Computed values

Crystal, Space group, Case, Method, Formation energy from the elements [eV/atom], observed
orthorhombic La3Ge2Cl, "Immm, #71", -, r²SCAN, -1.41, -
monoclinic calcium iridium oxide Ca2Ir3O8, "C2/m, #12", no spin, r²SCAN, -1.61, -
tetragonal Nb-In compound NbIn, "P4/mmm, #123", -, r²SCAN, -0.03, -
monoclinic lanthanum ruthenium silicide LaRuSi2, "P2_1/m, #11", -, r²SCAN, -0.88, -
cubic indium oxide In3O4, "Fd-3m, #227", -, r²SCAN, -1.65, -
tetragonal ordered Mg0.25Cd0.25Zn0.5Se, "I-42m, #121", -, r²SCAN, -0.97, -
hexagonal zirconium oxide Zr3O, "P6_322, #182", -, r²SCAN, -1.51, -
dimorphite (As4S3), -, -, r2SCAN+D4, -0.13, -
rhombohedral Na-Sn compound Na5Sn2, "R-3m, #166", -, r²SCAN, -0.24, -
Fe5B6, Cmmm, -, r²SCAN, -0.19, -
CaWO4, I41/a, -, r²SCAN, -2.88, "formation enthalpy -392.5 kcal/mol, or -2.837 eV/atom (298 K)"
monoclinic K3Tb(PO4)2, "P2_1/m, #11", -, r²SCAN, -2.84, -
rhombohedral BiSc3(BO3)4, "R3, #146", -, r²SCAN, -2.95, -
tetragonal TmZnAsO, "P4/nmm, #129", -, r²SCAN, -2.07, -
tetragonal erbium copper sulfide Er5CuS4, "I4/m, #87", -, r2SCAN+rVV10, -1.90, -
triclinic FeGeSi30, "P1, #1", -, r²SCAN, 0.08, -
monoclinic KOH, "P2_1/c, #14", -, optB86b-vdW, -1.44, KOH (P21/m): formation enthalpy -1.467 eV/atom (298 K)
rhombohedral ZnCN2, "R-3m, #166", -, r²SCAN, -0.10, -
ScTaC, R-3m, -, r²SCAN, -0.65, -
rhombohedral Nb-Mo-Al-Sn compound Nb3Mo3AlSn, "R3, #146", -, r2SCAN+rVV10, -0.22, -
orthorhombic vanadium silicide V2Si, "Pnma, #62", -, GGA-PBEsol, -0.54, -
Ca2V2O7, P-1, -, HSE, -2.86, "formation enthalpy -3083 kJ/mol, or -2.905 eV/atom (298 K, Kubaschewski's thermochemical tables)"
orthorhombic cadmium aluminum bismuth telluride CdAlBiTe, "Pca2_1, #29", -, r²SCAN, -0.28, -
tetragonal VSbO4, "I4_1md, #109", -, r²SCAN, -2.08, -
tetragonal Sr3GaSbO7, "I4mm, #107", -, HSE, -2.35, -
trigonal ordered Mg0.2Zn0.8O, "P3m1, #156", -, HSE, -1.78, -
monoclinic cesium zinc fluoride Cs2Zn3F8, "C2/m, #12", -, HSE, -2.60, -
tetragonal Sc-Mn-Ga compound ScMn2Ga5, "I4/mmm, #139", -, r²SCAN, -0.37, -
monoclinic indium tin sulfide In10SnS14, "Pm, #6", -, r²SCAN, -0.71, -
tetragonal Mo-Cu-Zn compound MoCuZn2, "P4/mmm, #123", -, r²SCAN, 0.06, -
monoclinic Sr6Y3Cu8FeO22, "P2/m, #10", -, r2SCAN+U, -2.14, -
trigonal FePtSbO6, "P-31c, #163", -, r2SCAN+U, -1.31, -